Computed values

r2SCAN run on ordered Cd0.4Zn0.6O [#33] finished: calculated Eg = 0.60 eV [measured: Cd0.4Zn0.6O (alloy, wurtzite, P63mc): optical gap = 2.95 eV (direct, electrodeposited polycrystalline film, optical transmission)]
r2SCAN run on CoGaMn2 [#44] (remark: the magnetic order is undecided) finished: highest magnetic moment on any atom = 3.54 μB, saturation magnetic polarisation Js = 0.00 T, modulus of the electron spin polarization P(EF) = 0.00 %, lowest energy among non-FM spin configurations, referenced to FM = -98 meV per magnetic atom [measured: CoGaMn2 (F-43m): saturation moment per atom = 0.525 μB (5 K, magnetometry)]
r2SCAN run on Hf3Mo6C8 [P-31m] finished: ΔEf = -0.37 eV atom⁻¹
r2SCAN run on As2AuCa2 [#187], neutral calcium vacancy defect (Vac_Ca), Ca-rich conditions finished: E_form = 0.41 eV
HSE06 run on As2GeK2 [#72] finished: calculated Eg = 1.58 eV
r2SCAN run on Au2Rh2Ti3(001) surface [#139] finished: specific surface energy = 0.89 J/m^2
r2SCAN+U run on Ca12H2O33Ti11 [#1], neutral titanium vacancy defect (Vac_Ti) finished: net magnetic moment of the vacancy supercell relative to the pristine supercell = 0.00 μB
r2SCAN run on TiV4WAg2 [P4/nmm] (remark: the magnetic order is undecided) finished: highest magnetic moment on any atom = 0.68 μB, saturation magnetic polarisation Js = 0.00 T, modulus of the electron spin polarization P(EF) = 0.00 %, lowest energy among non-FM spin configurations, referenced to FM = -2 meV per magnetic atom
a search for surface states (r2SCAN) run on ordered CuAlTe1.5Se0.5 [#17] (remark: may differ on a face or cut of like energy) finished: semilocal-DFT surface bandgap = 1.19 eV
r2SCAN run on Mo8O48Rb8Sb6TeW [#5] finished: crystallographic density Dx = 4.86 g cm⁻³, E_hull (compound itself excluded from the hull) = 21 meV per atom, cohesive energy = 4.91 eV atom⁻¹
r2SCAN run on Al9CaNi9 [#160] finished: magnetic moment per atom = 0.00 μ_B/atom
HSE06 run on Br6Rb3Sc [#14] finished: calculated Eg = 4.61 eV
HSE06 run on Bi2O7Sr2 [#74] finished: V/N = 15.0 Å^3/atom
r2SCAN+rVV10 run on ordered Sn0.2Ge0.8(110) surface [#88] finished: specific surface energy = 1.13 J/m^2
r2SCAN+rVV10 run on Se2SrTe [#113] finished: ΔEf = -1.16 eV atom⁻¹
r2SCAN+rVV10 run on InGa5Se4S2 [Cm] finished: V/N = 24.5 Å^3/atom